Simulation summary

We ran OFR2 on L12 Ni3Sn (space group Pm-3m) and found that its cell volume per atom is 12.4 Å³/atom. As measured, it has a volume of 13.03 Å³/atom (diffraction).